LDA run on Cd₆SeTe₅ [No. 8] finished: enthalpy of formation = -0.39 eV per atom
GGA-PBE run on halite (NaCl) finished: enthalpy of formation = -1.85 eV per atom; vs experiment: formation enthalpy -411 kJ/mol, or -2.13 eV/atom (298 K, bomb calorimetry)
PBE+D3(BJ) run on W₅S₆Se₄ [No. 8] finished: enthalpy of formation = -0.78 eV per atom
LDA run on Zn₃MgCl₈ [No. 1] finished: enthalpy of formation = -1.50 eV per atom
r²SCAN run on InAl₃As₄ [No. 215] (remark: doubtful: it includes the strain energy of another functional's geometry) finished: enthalpy of formation = -0.57 eV per atom
LDA run on SnRbCsCl₆ [No. 216] finished: enthalpy of formation = -1.74 eV per atom
GGA-PBE run on Sn₃SiGe₂O₁₂ [No. 3] finished: enthalpy of formation = -1.64 eV per atom
r²SCAN run on SnGe₃Se₄ [No. 221] finished: enthalpy of formation = -0.17 eV per atom
GGA-PBEsol run on GaIn₂Sb₃Te₉, atomically thin sheet finished: enthalpy of formation = -0.13 eV per atom
GGA-PBEsol run on GaAlAg₂As₂I₂ [No. 5] finished: enthalpy of formation = -0.18 eV per atom
rev-vdW-DF2 run on TiHfSe₂Te₂ [No. 6], atomically thin sheet, 1-layer slab finished: enthalpy of formation = -0.91 eV per atom
rVV10 run on NbTi₂N₃ [No. 71] (remark: doubtful: it includes the strain energy of another functional's geometry) finished: enthalpy of formation = -1.53 eV per atom
WC run on rutile WO₂ [No. 136] (remark: doubtful: it includes the strain energy of another functional's geometry) finished: enthalpy of formation = -1.92 eV per atom; vs experiment: WO2 (P21/c): formation enthalpy -589.6 kJ/mol (298 K, Kubaschewski thermochemical tables)
GGA-PBEsol run on Mg₂PCl [No. 187] finished: enthalpy of formation = -0.95 eV per atom
PBE+D3(BJ) run on TaS₂ [No. 166] finished: enthalpy of formation = -1.15 eV per atom; vs experiment: TaS2 (P63/mmc): formation enthalpy -354 kJ/mol, or -1.223 eV/atom (powder, Kubaschewski's thermochemical tables)
optB88-vdW run on ZrTiSi2 [Pmc21] (remark: doubtful: it includes the strain energy of another functional's geometry) finished: enthalpy of formation = -0.74 eV per atom